Simulation summary

Crystal	Symmetry	System	observed	Functional	Remark	Result
NiV2S4	C2/m	-	-	HISS	doubtful: a missing or small moment may come from starting with too little spin, or none	V/N 15.2 Å³ per atom
LaPtGaSi	Cmcm	-	-	HSE06	-	calculated E$_g$ 0.00 eV
Na$_2$O	Fd$\bar{3}$m	+2% biaxial strain in the (111) plane	unstrained Na2O (Fm-3m): volume 14.25 Å³/atom (diffraction)	HSE06	-	V/N 41.4 Å³ per atom
AgCd$_2$SbSe$_4$	Cm	-	-	HSE06	-	V/N 28.8 Å³ per atom